{"compound": "Ba3H5Br", "space_group": "No. 63", "method": "r2SCAN", "E above hull [meV/atom]": 23, "E_coh [eV atom⁻¹]": 3.09, "D_calc [g/cc]": 4.35}
{"compound": "ZnHfCl6", "space_group": "No. 163", "method": "r2SCAN+rVV10", "nearest-neighbour bond length d(Hf–Cl) [Å]": 2.45, "nearest-neighbour bond length d(Zn–Cl) [Å]": 2.46}
{"compound": "YRuO3", "space_group": "No. 62", "method": "HSE06", "calculated energy band gap [eV]": 1.79, "experimental value": "band gap 0.07 eV (temperature dependence of resistivity)"}
{"compound": "wurtzite AlSb", "space_group": "P63mc", "method": "HSE06", "calculated energy band gap [eV]": 1.64, "experimental value": "AlSb (zincblende, F-43m): band gap 1.62 eV"}
{"compound": "C12H16N6O6", "space_group": "No. 14", "method": "r2SCAN+rVV10", "E above hull [meV/atom]": 414, "E_coh [eV atom⁻¹]": 4.55, "D_calc [g/cc]": 1.61}
{"compound": "PdAsSe4", "space_group": "No. 10", "method": "r2SCAN+rVV10", "palladium 4d density of states at the Fermi energy per eV per palladium atom": 0.37, "arsenic 4s density of states at the Fermi energy per eV per arsenic atom": 0.27, "arsenic 4p density of states at the Fermi energy per eV per arsenic atom": 0.043, "selenium 4p density of states at the Fermi energy per eV per selenium atom": 0.45}
{"compound": "CsLiAc2O4", "space_group": "No. 63", "method": "HSE06", "calculated smallest direct band-gap energy Eg,dir [eV]": 4.49, "calculated band gap in the presence of spin-orbit coupling [eV]": 4.14, "calculated direct gap Eg,dir with spin-orbit coupling included [eV]": 4.30}
{"compound": "K3CdH5", "space_group": "No. 140", "method": "r2SCAN", "modulus of rigidity [GPa]": 12.2, "Young's modulus [GPa]": 29.5, "Poisson's ratio σ": 0.21, "D_calc [g/cc]": 2.32, "K [GPa]": 16.7, "universal anisotropy index A^U": 0.26}